First-principles data

Experiment gives unstrained PdSe2 (Pbca) a volume of 21.20 Å³/atom (diffraction). At the DFT-LDA level, 1T-PdSe₂ (uniaxially strained by +1% along [0001]) shows a mean atomic volume of 18.8 Å³ per atom.
According to SCAN, TiZrSe₃Te in P3m1 has a calculated VBM–CBM gap of 0.00 eV.
According to WC, WV₂ in I4/mmm has a calculated VBM–CBM gap of 0.00 eV.
At the r²SCAN+SOC level, ZnPbCdMgSe₄ in I-4 (uniaxially strained by +2% along [110], zero transverse strain) shows a calculated direct band gap of 1.921 eV.
At the RPA@r²SCAN level, HgSbAs in R3m (remark: doubtful: it includes the strain energy of another functional's geometry) shows a ΔHf of 0.09 eV per atom.
According to HSE, Ac₄Se₃SCl₄ in P-43m (remark: doubtful: it includes the strain energy of another functional's geometry) has an energy relative to the composition-weighted average of AcSCl and AcSeCl in their F-43m forms of 2.261 meV/atom.
According to r²SCAN, Cd₂MgBeTe₄ in P-42m has a mean atomic volume of 31.4 Å³ per atom.
According to DFT-LDA, Ru₃MoGe₂ in P4/mmm has a C33 of 414.3 GPa, a C44 of 104.7 GPa, a ν (Hill average) of 0.320, a longitudinal wave speed cL in a polycrystal of 6.271 km s⁻¹, a transverse sound velocity vt of the polycrystalline aggregate of 3.226 km s⁻¹ and a ΘD (elastic) of 450.9 K.
At the EAM (force field) level, Zr4Ta4AgAu3 in I4mm (remark: doubtful: it relaxed to a cell whose proportions differ from the given one's by over 8%) shows a mean atomic volume of 19.8 Å³ per atom.
According to r²SCAN, SnZnSc₂O₆ in R3 (uniaxially strained by +1% along [0001]) has an average Poisson strain of -0.237 %.
According to r²SCANh, MoWBa₂O₈ in I-4 has a mean atomic volume of 16.7 Å³ per atom.
At the SCAN+rVV10 level, half-Heusler IrTaGe shows a ΔHf of -0.83 eV per atom.